DFT results

Crystal  Space group  System  Functional  Remark  Result  measured
Zr2V2GeSi  P4mm  -  mBEEF  doubtful: it includes the strain energy of another functional's geometry  formation energy -0.75 eV per atom  -
Mg2YAg  F-43m  -  DFT-PBEsol  -  volume 21.6 Å³ per atom  -
GeSe2  I-42d  -  DFT-r2SCAN  -  formation energy -0.31 eV per atom  GeSe2 (P21/c): formation enthalpy -102 kJ/mol (by combustion calorimetry in fluorine)
ordered Mo0.5W0.5FePt2  P4/mmm  1 + 1 superlattice  PET-OMat-S (machine-learned potential)  -  bulk modulus 219 GPa  -
MoAsP  Pmc21  1 + 1 superlattice  DFT-HSE06  -  volume 15.5 Å³ per atom  -
rock-salt NbC  -  -  DFT (LDA)  -  density of states within about 0.4 eV of the Fermi level 0.352 states/eV per atom  -
Nb2NiRu  P4/mmm  1 + 1 superlattice  DFT-r2SCAN  -  volume 14.9 Å³ per atom  -
Mn2Al4GaGe  P-3m1  2 + 2 superlattice  PBEsol+DMFT  -  calculated band gap 0.00 eV  -